DFT results

Experiment gives ZnAs (Pbca) a volume of 19.49 Å³/atom (300 K, diffraction). When orthorhombic ZnAs (zinc monoarsenide) (space group Pbca) is calculated with AM05, the volume is 19 Å³ per atom.
We ran r2SCANh on hexagonal Sc3In and found that its energy of formation is -0.4 eV per atom.
When Hf2SnC (P63/mmc) is measured, the bulk modulus is 169 GPa (211 MAX phase, hexagonal, powder, 300 K, high-pressure energy-dispersive XRD in DAC). When hafnium tin carbide MAX phase is calculated with r2SCAN, Reuss's bound at 300 K, the bulk modulus is 142 GPa.
Experimentally, La3CuGeSe7 (P63) has a = 10.62 Å (hexagonal). When hexagonal La3CuGeSe7 (space group P6_3) is calculated with PBE0, the lattice constant a is 10.770 Å and the lattice constant c is 6.164 Å.
Experiment gives RbY(TeO3)2 (Pnma) a volume of 17.90 Å³/atom (298 K, diffraction). When orthorhombic RbY(TeO3)2 (space group Pnma) is calculated with revPBE, the volume is 21 Å³ per atom.
Measurements on Ba3Er2P4S16 (Pbcn) find a = 19.078, b = 10.241, c = 12.568 Å (293 K, diffraction, on the paper's own axes). We ran optB88-vdW on Ba3Er2P4S16 (space group Pbcn) and found that its lattice constant a is 19.113 Å, its lattice constant b is 10.257 Å and its lattice constant c is 12.614 Å.
Experiment gives CsCdInTe3 (C2/c) a band gap of 1.78 eV (monoclinic). We ran HSE06+D3 on monoclinic CsCdInTe3 (space group C2/c) (remark: it relaxed far from the starting structure) and found that its calculated band gap is 2.2 eV.
We ran RPBE on bcc niobium and found that its net moment is 0.0 μB per atom.
Experimentally, FeBO3 (R-3c) has an ordered moment of 4.7 μB (for Fe, 77 K). When calcite-type iron borate is calculated with rev-vdW-DF2, the spin moment of Fe is 3.67 μB.
Experimentally, Sr2RuO4 (I4/mmm) has a C33 of 257.2 GPa (tetragonal layered perovskite, single crystal, 4 K, resonant ultrasound spectroscopy), a C44 of 65.7 GPa (300 K, resonant ultrasound spectroscopy) and a C66 of 65.5 GPa (tetragonal layered perovskite, single crystal, 4 K, resonant ultrasound spectroscopy). When K2NiF4-type distrontium ruthenate is calculated with BEEF-vdW, the elastic constant C33 is 212 GPa, the elastic constant C44 is 60.1 GPa and the elastic constant C66 is 54.9 GPa.
We ran revPBE on hexagonal SrIn2As2 (space group P6_3/mmc) and found that its bulk modulus is 39 GPa.
In experiments on YCu (Pm-3m), the formation enthalpy is -39 kJ/mol. When B2 YCu is calculated with r2SCANh, the energy of formation is -0.2 eV per atom.
In the lab, AlO(OH) (Pmn21) shows a volume of 7.05 Å³/atom (diffraction). When delta-aluminium oxyhydroxide (space group Pmn2_1) is calculated with RPBE, the volume is 8 Å³ per atom.
In experiments on ZnTe (F-43m), the shear modulus is 23.4 GPa, the Young's modulus is 61 GPa (literature aggregate value), the Poisson's ratio is 0.3 (isotropic average of measured elastic constants), the C11 is 72.2 GPa (cubic) and the C12 is 40.7 GPa (300 K). When cubic zinc telluride is calculated with revPBE, the isotropic shear modulus is 21.6 GPa, the isotropic Young's modulus is 54.8 GPa, the isotropic Poisson's ratio is 0.267, the elastic constant C11 is 58.5 GPa, the elastic constant C12 is 29.6 GPa and the elastic constant C13 is 29.6 GPa.
In the lab, Ba2TiO4 (P21/c) shows a volume of 17.61 Å³/atom (diffraction). When monoclinic Ba2TiO4 (barium orthotitanate) (space group P2_1/c) is calculated with r2SCAN0, the volume is 18 Å³ per atom.
Experimentally, Ba2BiInSe5 (Cmc21) has a band gap of 1.4 eV. We ran r2SCANh on Ba2BiInSe5 (space group Cmc21) (on the r2SCAN+rVV10 structure) and found that its calculated band gap is 1.9 eV.
We ran r2SCAN+rVV10 on spinel zinc chromite and found that its elastic constant C33 is 282 GPa, its elastic constant C44 is 88.7 GPa and its elastic constant C66 is 88.7 GPa.
In the lab, ZrSeS (P-3m1) shows a band gap of 1.46 eV (single crystal, n-type, approximate). When trigonal ZrSeS (space group P3m1) (structure from r2SCAN with the rVV10 vdW correction) is calculated with r2SCANh, the calculated band gap is 1.4 eV.
We ran r2SCAN with independent particles and r2SCAN's gap, at 589 nm on orthorhombic CaTa2O6 (calcium metatantalate) (space group Pnma) (structure from r2SCAN relaxation) and found that its refractive index is 2.25 and its birefringence is 0.124.
In the lab, ErPdBi (F-43m) shows a = 6.595 Å (300 K, powder X-ray diffraction). We ran RPBE on half-Heusler ErPdBi and found that its lattice constant a is 6.756 Å.
When TlTaS3 (Pnma) is measured, the band gap is 0.78 eV (chain structure of edge-sharing double octahedra, powder, optical measurement). When TlTaS3 (space group Pnma) is calculated with r2SCAN0, the calculated band gap is 2.0 eV.
When Ga2O3 (C2/m) is measured, the refractive index is 1.89 (β). We ran r2SCAN with independent particles and HSE06's gap, at long wavelengths on β-Ga2O3 (space group C2/m) (on the r2SCAN structure) and found that its refractive index is 1.86 and its birefringence is 0.0240.
As measured, NaLiHSiB3O8 (P21/c) has a volume of 9.90 Å³/atom (298 K, diffraction). When monoclinic NaLiHSiB3O8 (space group P2_1/c) is calculated with vdW-DF2, the volume is 10 Å³ per atom.
Experimentally, B4C (R-3m) has a longitudinal speed of sound of 14.04 km/s (polycrystal, ultrasonic), a transverse speed of sound of 8.9 km/s (polycrystal, ultrasonic) and a Debye temperature of 1480 K (polycrystal, from elastic constants, ultrasonic pulse-echo overlap). We ran SCAN on rhombohedral B4C (space group R-3m) and found that its longitudinal speed of sound is 14.0 km/s, its transverse speed of sound is 8.75 km/s and its Debye temperature is 1473 K.
Experiment gives TaAl3 (I4/mmm) a formation enthalpy of -95.3 kJ/mol (298 K, Knudsen effusion mass spectrometry). We ran PET-OMATPES (a learned potential that was trained on r2SCAN), at its own relaxed structure and not DFT's on D022 TaAl3 (space group I4/mmm) and found that its energy of formation is -0.4 eV per atom.
When CaZrO3 (Pnma) is measured, the volume is 12.87 Å³/atom (diffraction). We ran PBE+D3 on orthorhombic calcium zirconate (space group Pnma) and found that its volume is 13 Å³ per atom.
Experiment gives Cu3SbSe4 (I-42m) a shear modulus of 19 GPa (298 K), a Young's modulus of 53 GPa (298 K) and a Poisson's ratio of 0.3 (polycrystal, 96.6% dense, 295 K, from measured sound velocities). When Cu3SbSe4 (space group I-42m) is calculated with MS2, the isotropic shear modulus is 21.9 GPa, the isotropic Young's modulus is 59.1 GPa, the isotropic Poisson's ratio is 0.349, the elastic constant C11 is 84.2 GPa, the elastic constant C12 is 56.1 GPa and the elastic constant C13 is 55.8 GPa.
When WB4 (space group P63/mmc) is calculated with r2SCAN+D4, the energy of formation is -0.3 eV per atom.
Experimentally, Sc5Sn3 (P63/mcm) has a = 8.35, c = 6.055 Å (diffraction). When hexagonal Sc5Sn3 (space group P6_3/mcm) is calculated with rev-vdW-DF2, the lattice constant a is 8.391 Å and the lattice constant c is 6.046 Å.
Experimentally, HgIn2Te4 (I-42m) has a band gap of 0.9 eV (defect stannite, single crystal, 300 K, direct, E perpendicular to c, electroreflectance). We ran DFT (PBE) on HgIn2Te4 (space group I-42m) and found that its calculated least direct gap is 0.43 eV.
In experiments on RbAuI3 (C2/m), a = 13.447, b = 7.873, c = 8.767 Å (single crystal, 200 K, single-crystal X-ray diffraction, on the paper's own axes). We ran HSE06+D3 on monoclinic RbAuI3 (space group C2/m) and found that its lattice constant a is 13.096 Å, its lattice constant b is 7.745 Å, its lattice constant c is 8.607 Å and its cell angle β is 118.61 degrees.
Experimentally, SrHfO3 (Pnma) has a band gap of 6.1 eV (film, spectroscopic ellipsometry). When orthorhombic perovskite strontium hafnate (space group Pnma) is calculated with vdW-DF2, the calculated least direct gap is 4.23 eV.